Computed values

Calculations on an isolated sheet of Ti2ZrMoTe8 (#10) (2 layers thick) with HSE06 (remark: not the ground state) yield a calculated bandgap energy of 0.00 eV. Calculations on the (001) face of V2TiO5 (#63) (film 14.6 angstroms in thickness) with HSE06 yield a calculated bandgap energy of 1.90 eV. Calculations on a (010) film of HCdOF (about 11 Å thick (on the ordered crystal's own axes), with Br for the outermost F) with N12-SX yield a calculated bandgap energy of 2.66 eV. Calculations on Cu3AsS2Se2 (#42) with LDA yield a calculated bandgap energy of 0.00 eV. With r2SCAN+SOC, we obtain for the (100) face of Nb2Se (#12) (film 20.8 angstroms in thickness) a calculated bandgap energy of 0.00 eV. With vdW-DF-cx, we obtain for the (10-10) face of wurtzite CdTe (#186) (film 15.8 angstroms in thickness) a calculated bandgap energy of 1.07 eV. In experiments on CdTe (P63mc), the band gap is 1.47 eV (film, UV-Vis absorption). Calculations on the (100) face of VMo (#59) (film 9.2 angstroms in thickness) with HSE06 yield a calculated bandgap energy of 0.00 eV. Calculations on a film, in (101) orientation, of TaAs2 (roughly 10 angstroms thick) with HSE06 yield a calculated bandgap energy of 0.00 eV. Calculations on the (110) face of ScBiSe (#129) (film 5.4 angstroms in thickness) with HSE06 yield a calculated bandgap energy of 0.00 eV. With HSE06, we obtain for the (100) face of CdZn4SeTe4 (#44) (film 6.4 angstroms in thickness) a calculated bandgap energy of 2.56 eV. Calculations on Ba3SrCu4O6 (#1) with r2SCANh yield a calculated bandgap energy of 3.05 eV. With HISS, we obtain for the (0001) surface of Fe4CoAl2 (R-3m) (5.8 Å film) a calculated bandgap energy of 0.00 eV. Calculations on the (10-10) face of AuPd2InSn2 (#164) (film 15.9 angstroms in thickness) with HSE06 yield a calculated bandgap energy of 0.00 eV. Calculations on Sb2Te2Se (#8) with BEEF-vdW yield a calculated bandgap energy of 0.20 eV. Measurements on Sb2Te2Se (R-3m) find a band gap of 0.34 eV (296 K, optical transmission). Calculations on the (110) face of CaYPt2 (#123) (film 9.8 angstroms in thickness) with HISS+SOC yield a calculated bandgap energy of 0.00 eV. With HISS, we obtain for a film, in (100) orientation, of LaTaGe (~8 Å thick, indexed on the ordered crystal's axes) a calculated bandgap energy of 0.00 eV.